{"formula": "hexagonal AlInCr4C2", "sg": "P-6m2, no. 187", "case": "neutral C on the Al site, 32-atom cell", "xc": "DFT-PBEsol", "density of states within about 0.4 eV of the Fermi level [states/eV per atom]": 0.853, "spin polarisation near the Fermi level [%]": 1.90, "net spin moment of the cell [μB]": 0.593, "largest spin moment on one atom [μB]": 0.626}
{"formula": "Cd3ZnSTeSe2", "sg": "Amm2", "xc": "B3PW91", "volume [Å³/atom]": 28}
{"formula": "orthorhombic SnZrHf", "sg": "Pnma, no. 62", "case": "neutral missing Sn atom, 24-atom cell, from the pure elements", "xc": "MACE-MPA-0 (machine-learned potential)", "formation energy [eV]": 3.1}
{"formula": "tetragonal CoSr2O2Br2", "sg": "I4/mmm, no. 139", "case": "Cl substitutional on O, 1 in 10", "xc": "HSE06+D3(BJ)", "substitution energy [eV]": 3.1}
{"formula": "orthorhombic Zn5PtY6 (010) surface", "sg": "Cmmm, no. 65", "case": "7.4 Å film", "xc": "hybrid DFT (HSE06)", "density of states within about 0.2 eV of the Fermi level [states/eV per atom]": 0.718}
{"formula": "monoclinic Nb2Hf2CN3", "sg": "P2/m, no. 10", "case": "neutral B interstitial defect, 32-atom cell, from the pure elements", "xc": "DFT (r2SCAN)", "formation energy [eV]": 3.0}
{"formula": "Nb3CrAl2C2", "sg": "P3m1", "xc": "PET-OMat-S (machine-learned potential)", "volume [Å³/atom]": 14}
{"formula": "Hf2VS3Se3", "sg": "P1", "case": "neutral Hf vacancy (next to 3 S and 3 Se), 36-atom cell", "xc": "rVV10", "density of states within about 0.4 eV of the Fermi level [states/eV per atom]": 0.349, "net spin moment of the cell [μB]": 0.000, "largest spin moment on one atom [μB]": 0.000}
{"formula": "beta-TaNO", "sg": "P21/c", "case": "Sb substituting for N, 1 in 16", "xc": "TM", "remark": "doubtful: it includes the strain energy of another functional's geometry", "substitution energy [eV]": 8.7}
{"formula": "monoclinic Ag2RhF8 (001) surface", "sg": "C2/m, no. 12", "case": "8.7 Å film", "xc": "DFT (LDA)", "computed band gap [eV]": 0.0}
{"formula": "B2 InY", "sg": "Pm-3m, no. 221", "case": "Zr substitutional on Y, 1 in 16", "xc": "hybrid DFT (HSE06)", "density of states within about 0.4 eV of the Fermi level [states/eV per atom]": 0.482}
{"formula": "cubic FeZn26Se27", "sg": "F-43m, no. 216", "xc": "DFT (r2SCAN)", "largest spin moment on one atom [μB]": 3.438}
{"formula": "Ba2SrIrO6", "sg": "C2/m", "observed": "Ba2SrIrO6 (R-3m): volume 15.63 Å³/atom (298 K, diffraction)", "xc": "DFT (r2SCAN)", "volume [Å³/atom]": 16}
{"formula": "double perovskite ScCa2SbO6", "case": "As substitutional on Sb, 1 in 4", "xc": "DFT-PBEsol", "substitution energy [eV]": 0.8}
{"formula": "BaMg2Zn2Ge2", "sg": "R-3m", "case": "(11-20) surface, 8.9 Å film", "xc": "DFT (r2SCAN)", "mean distance to the nearest neighbour [Å]": 2.749, "distance between the film's outermost nuclei [Å]": 7.466, "shortest distance between two atoms [Å]": 2.530}
{"formula": "monoclinic SnPbCa2O6", "sg": "P21/c, no. 14", "xc": "SevenNet-0+D3(BJ) (machine-learned potential)", "remark": "without LO-TO splitting", "highest zone-center phonon [cm-1]": 626}